Simulation summary

CdK₄P₂ (R3̄m)
functional: PBEsol+D3
computed smallest valence-to-conduction band gap at the same k-point: 1.062 eV

AgGaGeS4 (I-4)
functional: DD-r²SCANH
computed smallest valence-to-conduction band gap at the same k-point: 3.693 eV
experiment: AgGaGeS4 (Fdd2): band gap 2.95 eV

ZnSrP (C2/m)
functional: DFT (r2SCAN)
computed smallest valence-to-conduction band gap at the same k-point: 1.059 eV

AlCuIrTa (F4̄3m)
functional: mBEEF
computed smallest valence-to-conduction band gap at the same k-point: 1.127 eV

AgRb₅O₂Te (P4/mmm)
functional: DFT (r2SCAN)
computed smallest valence-to-conduction band gap at the same k-point: 1.585 eV

Zn₂AsN₃ (Cmc2₁)
functional: DFT (r2SCAN)
computed smallest valence-to-conduction band gap at the same k-point: 2.115 eV

AlSc₄AgSe₈ (P4̄2m)
functional: hybrid DFT (HSE06)
computed smallest valence-to-conduction band gap at the same k-point: 2.581 eV
harmonic mean of the directional hole effective masses: 1.168 m0

YNaSeTe (I2₁2₁2₁), +0.8% biaxial strain in the (001) plane
functional: HSEsol
computed smallest valence-to-conduction band gap at the same k-point: 3.067 eV

InNbO4 (F-43m)
functional: DD-RSH-CAM
computed smallest valence-to-conduction band gap at the same k-point: 8.882 eV

AgAsS (Pnma)
functional: DFT (r2SCAN)
remark: doubtful: the gap is so narrow that the bands may be crossed or inverted
computed smallest valence-to-conduction band gap at the same k-point: 0.211 eV

Cd₂Pb₃SeTe₄ (R3̄m)
functional: TM
computed smallest valence-to-conduction band gap at the same k-point: 0.814 eV

stannite Cu2ZnGeSe4 (I-42m)
functional: hybrid DFT (HSE06)
computed smallest valence-to-conduction band gap at the same k-point: 0.803 eV
experiment: Cu2ZnGeSe4 (I-4): band gap 1.38 eV (powder, diffuse reflectance)

In6AlAs6Sb (R3m), at 2 GPa
functional: HISS+SOC
computed smallest valence-to-conduction band gap at the same k-point: 0.196 eV

Mg₃STe₂ (Imm2)
functional: HISS+SOC
computed smallest valence-to-conduction band gap at the same k-point: 3.183 eV

Ag₂CaGeS₄ (I222)
functional: GW (G₀W₀@HSE06)
computed smallest valence-to-conduction band gap at the same k-point: 2.269 eV

GaAlN₂ (Pmn2₁)
functional: vdW-DF2
computed smallest valence-to-conduction band gap at the same k-point: 2.486 eV

SrB₂SiO₆ (R3̄)
functional: DD-PBE0
computed smallest valence-to-conduction band gap at the same k-point: 9.537 eV

rhombohedral SnCdO₃, +2.4% biaxial strain in the (10-10) plane, other dimensions held
functional: hybrid DFT (HSE06)
computed smallest valence-to-conduction band gap at the same k-point: 2.569 eV
experiment: unstrained SnCdO3 (ilmenite, R-3): band gap 3.07 eV

SnMgNa₂Se₄ (I4̄), at 1.5 GPa
functional: rMGGAC
remark: doubtful: the run may have ended in a false, metastable or unconverged electronic or spin state
computed smallest valence-to-conduction band gap at the same k-point: 2.876 eV

half-Heusler CoTiSb, +2.4% biaxial strain in the (001) plane
functional: PBE0
computed smallest valence-to-conduction band gap at the same k-point: 3.101 eV

Au₂MgF₈ (C2/m), -4.5% biaxial strain in the (001) plane
functional: TASK
computed smallest valence-to-conduction band gap at the same k-point: 2.557 eV

In₂AgS₃I (Cm)
functional: DD-r²SCANH
computed smallest valence-to-conduction band gap at the same k-point: 2.313 eV

HfSnPt2Se8 (P2/m)
functional: HISS
computed smallest valence-to-conduction band gap at the same k-point: 1.608 eV

TiS2 (I4/m)
functional: HISS
computed smallest valence-to-conduction band gap at the same k-point: 1.436 eV

GaAl2BAs4 (Pmm2)
functional: SOGGA11-X
computed smallest valence-to-conduction band gap at the same k-point: 3.334 eV

Bi₂Ca₂SrBaO (I4mm)
functional: RS-DDH
computed smallest valence-to-conduction band gap at the same k-point: 1.207 eV

WSnSrO₆ (P312)
functional: PBE0-1/3
computed smallest valence-to-conduction band gap at the same k-point: 5.838 eV
isotropic shear modulus μ (Hill approximation): 44.50 GPa
Young's modulus (Voigt–Reuss–Hill average): 116.2 GPa
c11: 233.4 GPa
c12: 120.8 GPa
c13: 51.70 GPa

AgAlS2 (R-3m), -3.6% uniaxial strain along [1-100]
functional: r²SCAN50
computed smallest valence-to-conduction band gap at the same k-point: 5.565 eV
experiment: unstrained AgAlS2 (chalcopyrite, I-42d): band gap 3.13 eV

HfZnN₂ (I4₁/amd)
functional: DD-r²SCANH
computed smallest valence-to-conduction band gap at the same k-point: 2.924 eV

Bi₂SrO₄ (R3̄m), +4.5% uniaxial strain along [11-20]
functional: CAM-B3LYP
computed smallest valence-to-conduction band gap at the same k-point: 6.147 eV

Zn₂CdMgO₄ (P4̄2m)
functional: evGW0@r²SCAN
computed smallest valence-to-conduction band gap at the same k-point: 2.541 eV

Al₄PAs₂Sb (I4̄)
functional: DFT (r2SCAN)
computed smallest valence-to-conduction band gap at the same k-point: 1.473 eV